Within DFT (PBEsol), Ag1 Al2 Co1 [P4/mmm, No. 123] (+2% [001] uniaxial strain, lateral dimensions fixed) (remark: without LO-TO splitting) is found to have a top zone-centre optical mode of 342 1/cm.
Ag2 F5 Na3 [R-3m, No. 166] was studied in SevenNet-l3i5 (machine-learned potential), where its elastic stiffness c44 equals 6.61 GPa.
infinite-layer SrFeO<sub>2</sub> was studied in DFT (PBE), where its mass density equals 5.394 g/cm³, its average nearest-neighbour interatomic distance equals 2.127 Å, its cell parameter a equals 3.918 Å, its c equals 3.519 Å and its mean bond length between the Sr site and its 8 nearest neighbours equals 2.633 Å. When it is measured, a = 3.991, c = 3.475 Å (diffraction).
Co5 Ir1 [Amm2, No. 38] was studied in DFT (PBE), where its degree of spin polarisation around E<sub>F</sub> equals -27.76 % and its largest single-site spin moment (m<sub>max</sub>) equals 1.766 μ_B.
Bi1 Fe2 O6 Ti1 [R3, No. 146] (+1% biaxial strain parallel to (0001)) was studied in DFT (PBEsol), where its cell parameter a equals 5.322 Å, its c equals 13.88 Å, its mass density equals 6.796 g/cm³, its average nearest-neighbour interatomic distance equals 1.992 Å, its shortest Fe–X distance (X in the first shell) equals 1.958 Å and its largest Fe–ligand distance in the first coordination shell equals 2.173 Å.
Within LAK, Nb1 O6 Pb2 Sc1 [Amm2, No. 38] is found to have a heat of formation of -2.61 eV per atom.
ZrPdGeSi [Pm] was studied in PW91 (remark: doubtful: it includes the strain energy of another functional's geometry), where its heat of formation equals -0.45 eV per atom.
Within r2SCAN meta-GGA, Hf5 N6 Zr1 [P2/m, No. 10] is found to have a mean atomic volume of 11.6 A^3/atom.
Al1 Ge1 Mo1 [P3<sub>2</sub>12, No. 153] (+2.4% biaxial (0001) strain at constant perpendicular cell length) was studied in DFT (PBEsol), where its calculated electronic band gap equals 0.00 eV.
hcp copper [P6<sub>3</sub>/mmc, No. 194] was studied in WC (remark: doubtful: it includes the strain energy of another functional's geometry), where its E − E(I4/mmm) equals -31.41 meV atom⁻¹.
Ba2 Ca1 O9 Sn3 [P4/mmm, No. 123] was studied in DFT (PBE), where its mass density equals 6.322 g/cm³, its average nearest-neighbour interatomic distance equals 2.232 Å, its cell parameter a equals 4.148 Å, its c equals 12.44 Å and its mean bond length between the Sn site and its 6 nearest neighbours equals 2.074 Å.
Within r2SCAN meta-GGA, Co1 Cu5 O6 Sb1 [Cc, No. 9] is found to have a net magnetization of 0.23 Bohr magnetons per atom.
Within MACE-MPA-0 (machine-learned potential), Al1 Mo1 Nb1 [P3m1, No. 156] is found to have a heat of formation of -0.18 eV per atom.
Within r2SCAN meta-GGA, Zr3Si3P8 [P-6] (at 15 GPa) is found to have a calculated electronic band gap of 0.00 eV.
Within PET-OMat-S (machine-learned potential), Li3 Na1 Se2 [Cmme, No. 67] is found to have a heat of formation of -0.96 eV per atom.
Within MACE-MPA-0 (machine-learned potential), Cu3 Ir1 [Pmm2, No. 25] is found to have a lowest optical phonon frequency at Γ (imaginary shown as negative) of 87.42 1/cm.
Within DFT (PBE), Mg2SSe [R3m] is found to have a mass density of 2.660 g/cm³ and an average nearest-neighbour interatomic distance of 2.498 Å.
Within PBE+D3(BJ)+SOC, an ultrathin sheet of indium monoselenide (under an in-plane biaxial strain of +0.75%) is found to have an E<sub>vac</sub> − E<sub>CBM</sub> of 4.65 eV.
CdHgSeTe [R3m] was studied in HSEsol, where its calculated electronic band gap equals 0.16 eV.
Within PET-OMat-S (machine-learned potential), γ′-Fe<sub>4</sub>C (ε_[110] = +2.4%, uniaxial) is found to have a mean atomic volume of 10.7 A^3/atom.
Within PET-OMat-S (machine-learned potential), RuNiCu3 [I4mm] (-1.6% biaxial strain in the (110) plane) is found to have a strain energy E<sub>s</sub> of 3.651 meV atom⁻¹ and an average in-plane stress (σ<sub>xx</sub> + σ<sub>yy</sub>)/2 (tensile > 0) of -3.157 GPa.
Within DFT (PBEsol), Ga6Se7 [P21/m] is found to have a mean first-shell distance at the Ga site of 2.698 Å.
Within LAK, an ultrathin sheet of Bi1 F1 O2 Sr1 is found to have a m<sub>e</sub>* of 0.22 mₑ.
Cu2ScAlO4 [P2/m] was studied in SevenNet-l3i5+D3(BJ) (machine-learned potential), where its lowest optical phonon frequency at Γ (imaginary shown as negative) equals 51.91 1/cm.